| formula | symmetry | case | method | result | lab value |
|---|---|---|---|---|---|
| NiAg3 | P4/mmm | -1% uniaxial strain along [110] | PBEsol | mean transverse strain 0.427 % | - |
| EuPbTi2O6 | P4/mmm | - | MACE-MPA-0 (machine-learned potential) | lowest optical phonon at the zone centre (negative if imaginary) -96.16 cm⁻¹ | - |
| delta3-molybdenum mononitride | - | under uniaxial strain of -1% in the [0001] direction | PBEsol | volume 9.8 Å³ per atom | unstrained MoN (P63mc): volume 10.01 Å³/atom (diffraction) |
| Al2O3 (aluminium oxide) | Pnnm | - | HSE06@PBE | computed smallest direct gap 5.140 eV | Al2O3 (R-3c): band gap 9.0 eV |
| AuCo4In3 | P-6m2 | - | LDA | density of states within about 0.2 eV of the Fermi level 1.143 states/eV per atom; spin polarisation near the Fermi level -65.95 %; largest spin moment on one atom 1.775 μB | - |
| AgIrCo2 | P4/mmm | - | MS2 | net moment 1.26 μB per atom | - |
| RbMnH3 | Pm-3m | - | PBE0 | computed band gap 3.99 eV | - |
| cubic perovskite barium plumbate | - | - | PBE | volume 17.0 Å³ per atom | BaPbO3 (C2/m): volume 15.47 Å³/atom (diffraction) |